{"compound": "OsAl", "space_group": "Pm-3m", "method": "DFT (PBEsol)", "ΔH_f [eV per atom]": -0.4, "measured": "formation enthalpy = -77 kJ/mol (powder, direct synthesis calorimetry)"}
{"compound": "Ru2CuAl3", "space_group": "P-3m1", "method": "r2SCAN meta-GGA", "ΔH_f [eV per atom]": -0.6}
{"compound": "GdCdGa", "space_group": "P-62m", "method": "r2SCAN meta-GGA", "ΔH_f [eV per atom]": -0.6}
{"compound": "quadruple perovskite LaCu3Cr4O12", "method": "r2SCAN+U", "ΔH_f [eV per atom]": -2.0}
{"compound": "barium metaniobate", "space_group": "Pbam", "method": "r2SCANh", "ΔH_f [eV per atom]": -3.1}
{"compound": "Tl2HgSnS4", "space_group": "I-42m", "method": "r2SCAN+rVV10", "ΔH_f [eV per atom]": -0.4}
{"compound": "VMnGa5", "space_group": "Cmmm", "method": "r2SCAN meta-GGA", "ΔH_f [eV per atom]": -0.2}
{"compound": "ordered GaSe0.5S0.5", "space_group": "Pnma", "method": "r2SCAN+rVV10", "ΔH_f [eV per atom]": -0.7}